Calculated properties

Calculations on LaPdAuSn<sub>2</sub> (P2<sub>1</sub>/m, no. 11) with PET-OMat-S (machine-learned potential) yield a lowest optical phonon at the zone centre (negative if imaginary) of 34.46 cm⁻¹.
Calculations on fluorine on the carbon site in Ta<sub>3</sub>Al<sub>2</sub>C (P4<sub>1</sub>32, no. 213) (site fraction 1/4) with HSE06 yield a calculated gap between filled and empty levels of 0.000 eV.
With r²SCAN, we obtain for FeRhCoGa (F-43m) (remark: doubtful: the average over energy may be far from the value at the Fermi level itself, and can even change the other way) a density of states within about 0.4 eV of the Fermi level of 0.233 states/eV per atom and a spin polarisation near the Fermi level of 46.99 %.
With HSE06+D3(BJ), we obtain for a neutral vacancy on the indium sublattice (next to 1 Ga, 1 S and 2 Se) in In<sub>3</sub>GaSe<sub>2</sub>S<sub>2</sub> (Cm, no. 8) (24-atom cell, chemical potentials of the pure elements) (remark: doubtful: it includes the strain energy of another functional's geometry) a defect formation energy of 3.61 eV.
Calculations on Ir<sub>2</sub>CoPt(110) surface (P4mm, no. 99) (thickness t = 3.8 Å) with vdW-DF2 yield a work function of 5.82 eV.
Calculations on Ni<sub>5</sub>Cu(11-20) surface (P-6m2, no. 187) (thickness t = 4.9 Å) with PET-OMat-S (machine-learned potential) yield a surface energy of 2.30 J/m2.
With LDA, we obtain for Hf<sub>3</sub>RhCo<sub>2</sub>Al<sub>3</sub> (P-62m, no. 189) a density of states within about 0.2 eV of the Fermi level of 0.642 states/eV per atom.
With r²SCAN, we obtain for a (100) surface slab of LuZnSn<sub>2</sub> (~8 Å thick) (remark: doubtful) a density of states within about 0.2 eV of the Fermi level of 0.552 states/eV per atom.
Calculations on a neutral vacancy on the aluminum sublattice (site 3 of 5) in GaAl<sub>5</sub>N<sub>6</sub> (Amm2, no. 38) (48-site supercell) with r²SCAN (remark: doubtful) yield a net spin moment of the cell of 2.926 μB and a largest spin moment on one atom of 0.467 μB.
Experiment gives NiCr2S4 (C2/m) an ordered moment of 1.57 μB (for Cr, 1.8 K, powder neutron diffraction). With r²SCAN, we obtain for NiCr2S4 (Fd-3m) (remark: doubtful) a density of states within about 0.4 eV of the Fermi level of 0.440 states/eV per atom, a spin polarisation near the Fermi level of 75.45 % and a largest spin moment on one atom of 2.833 μB.
With AM05, we obtain for a neutral vacancy on the antimony sublattice (site 3 of 3) in In<sub>8</sub>P<sub>3</sub>As<sub>2</sub>Sb<sub>3</sub> (Cm, no. 8) (48-site supercell) a calculated gap between filled and empty levels of 0.000 eV.
With BEEF-vdW, we obtain for CaMg<sub>5</sub>Ga<sub>2</sub>(100) surface (Immm, no. 71) (thickness t = 10.1 Å) (remark: doubtful) a density of states within about 0.2 eV of the Fermi level of 0.427 states/eV per atom.